First-principles data

Task: estimate the vdW-DF-cx result for monoclinic TiAs2Se5 in C2.
Answer: computed band gap 0.07 eV

Q: What does optB86b-vdW give for BaBi2Sb in P3121?
A: The computed band gap is 0.00 eV.

Q: What does DFT (PBE) give for monoclinic RhMgLa2O6 in P21/c?
A: The computed band gap is 0.00 eV.

Task: estimate the DFT (r2SCAN) result for orthorhombic ZnCo2Sc3C3 in Cccm.
Answer: computed band gap 0.00 eV

Task: estimate the DFT (r2SCAN) result for tetragonal In13Zr4Mg3 in P4/m.
Answer: computed band gap 0.00 eV

Q: What does DD-r2SCANH give for monoclinic Al3B2P5O20 in C2?
A: The computed band gap is 11.06 eV.

Q: What does r2SCAN+D4 give for cubic AsBrCl4 in P-43m?
A: The computed band gap is 1.29 eV.

Q: What does hybrid DFT (HSE06) give for orthorhombic Bi3O4HS in Cmc21?
A: The computed band gap is 1.76 eV.

Task: estimate the DFT (r2SCAN) result for NaIrTe4 in P21/c.
Answer: computed band gap 0.16 eV

When AgSbO3 (R-3) is measured, the band gap is 2.5 eV (ilmenite, ceramic, 300 K, spectroscopic ellipsometry).
Q: What does hybrid DFT (HSE06) give for ilmenite-type AgSbO3?
A: The computed band gap is 1.55 eV.

Q: What does r2SCAN+rVV10 give for tetragonal Bi2Pd2Ba in P4/nmm?
A: The computed band gap is 0.00 eV.

Task: estimate the DFT (r2SCAN) result for BiZrF7 in P21.
Answer: computed band gap 5.73 eV

Q: What does GW (G0W0@HSE06) give for orthorhombic Rb2O2 in Immm?
A: The computed band gap is 5.10 eV.

Task: estimate the hybrid DFT (HSE06) result for orthorhombic Sb2SiO5 in Cmc21.
Answer: computed band gap 4.27 eV

In the lab, SnTe (Fm-3m) shows a band gap of 0.18 eV.
Task: estimate the HSEsol result for orthorhombic SnTe in Pnma.
Answer: computed band gap 0.35 eV

Task: estimate the hybrid DFT (HSE06) result for orthorhombic ordered Hg0.5Zn0.5F2 in Cmmm.
Answer: computed band gap 3.41 eV